Volume: calculated and measured

AlB2-type TbB2. In the lab it is 12.20 Å³/atom (diffraction). Calculations give 11.79 Å³/atom with HSE06+D3, 12.19 Å³/atom with PBE0, 12.21 Å³/atom with r2SCAN0, 11.66 Å³/atom with LDA, 12.29 Å³/atom with BEEF-vdW, 12.82 Å³/atom with vdW-DF2, 12.3 Å³/atom with GGA-PBE and 12.19 Å³/atom with HSE.

ilmenite FeTiO3. In the lab it is 10.53 Å³/atom (diffraction). Calculations give 10.5 Å³/atom with HSE, 10.52 Å³/atom with GGA-PBE, 10.1 Å³/atom with GGA-PBEsol, 10.89 Å³/atom with PBE+U, 10.92 Å³/atom with SevenNet-l3i5 (machine-learned potential), 10.22 Å³/atom with HSEsol, 10.91 Å³/atom with SevenNet-0 (machine-learned potential) and 10.26 Å³/atom with r²SCAN.

Ba2GdInTe5 (Cmc21). Measurements give 35.32 Å³/atom (153 K, diffraction). Calculations give 37.39 Å³/atom with r²SCAN, 34.34 Å³/atom with HSE06+D3, 35.08 Å³/atom with GGA-PBEsol, 36.11 Å³/atom with optB86b-vdW, 33.87 Å³/atom with LDA, 37.17 Å³/atom with HSE, 35.84 Å³/atom with AM05 and 37.54 Å³/atom with GGA-PBE.

perovskite CaRuO3. In the lab it is 11.29 Å³/atom (diffraction). Calculations give 11.73 Å³/atom with CHGNet 0.3.0 (machine-learned potential), 11.75 Å³/atom with SevenNet-0 (machine-learned potential), 11.7 Å³/atom with MACE-MPA-0 (machine-learned potential), 11.6 Å³/atom with GGA-PBE, 11.09 Å³/atom with GGA-PBEsol and 11.33 Å³/atom with r²SCAN.

CaAu3Ga (Pa-3). In the lab it is 18.77 Å³/atom (273 K, diffraction). Calculations give 19.44 Å³/atom with r²SCAN.

C4N4S4Cl2 (Pbca). Measurements give 17.42 Å³/atom (293 K, diffraction). Calculations give 16.86 Å³/atom with r2SCAN+rVV10.

NaSc(HPO4)2 (Cc). Measurements give 11.67 Å³/atom (293 K, diffraction). Calculations give 11.59 Å³/atom with r²SCAN.

C4H7ClN2Na2O4S (Imma). In the lab it is 11.69 Å³/atom (290 K, diffraction). Calculations give 11.16 Å³/atom with r2SCAN+rVV10.